Simulation summary

Compound; Space group; expt.; Theory; Remark; Result
Hf2CN4; P-3m1; -; PBEsol; -; "hole mass (harmonic mean over directions) 1.341 m_e; shear modulus (Hill average) 33.11 GPa; Young's modulus (Hill average) 93.52 GPa; elastic constant C11 234.6 GPa; elastic constant C12 165.4 GPa"
K2TeO3; Cc; -; PBEsol; -; "transverse speed of sound in a polycrystal 1.883 km/s; elastic Debye temperature 231.9 K"
WMo3O12; P4; -; PBEsol; -; energy of formation -2.02 eV/atom
zinc-blende InP; F-43m; volume 25.27 Å³/atom (diffraction); PBEsol; -; volume 25.4 Å³/atom
RuLaAsO; P4/nmm; -; LDA; -; calculated band gap 0.00 eV
NiHfP; P-6m2; -; r2SCAN; -; lowest optical phonon at the zone centre (negative if imaginary) 132.5 cm⁻¹
ZnMnO3; R-3; -; optPBE-vdW; -; energy of formation -1.80 eV/atom
AlNb4; I4/m; -; r2SCAN; without LO-TO splitting; top optical phonon 278 cm-1